First-principles data

1. Li2Cd2NP (No. 160), +1.5% shear strain between [0001] and [11-20]: PBEsol DOS near E_F (about ±0.2 eV) 0.056 states/eV per atom, strain energy 0.466 meV atom⁻¹, shear stress 0.640 GPa
2. Pb4C3Ge (No. 115), +2% biaxial strain in the (001) plane, other dimensions held: PBEsol (remark: doubtful) strain energy 7.766 meV atom⁻¹
3. YIn2GaO6 (No. 146): PBE mean atomic volume 12.7 Å^3/atom
4. Mg2GeHfO6 (No. 9): LDA calculated direct band gap 3.217 eV
5. Ti2CO2 (No. 119), +1% uniaxial strain along [100]: r2SCAN mean atomic volume 12.8 Å^3/atom
6. wurtzite BeO (P63mc), -0.5% biaxial strain in the (0001) plane: GW (G0W0 from PBEsol) calculated band gap 10.49 eV [experimental value: unstrained BeO (P63mc): band gap = 10.6 eV]
7. CaTe (P63/mmc): PBEsol modulus of rigidity (Hill average) 7.47 GPa, polycrystalline Young's modulus (Hill) 20.74 GPa, polycrystalline Poisson's ratio ν (Hill average) 0.388
8. CdI2-type HfSe2, at 1 GPa: B3LYP calculated direct band gap 2.647 eV [experimental value: HfSe2 (1T, P-3m1) at ambient pressure: smallest direct gap = 2.02 eV (reflectivity)]